Simulation summary

formula, functional, predicted energy of the 5d–4f luminescence of Ce³⁺ [eV]
cotunnite strontium fluoride, "an estimate of Ce³⁺'s light (PBEsol ΔSCF and a learned potential's force constants, scaled to measurement)", 4.40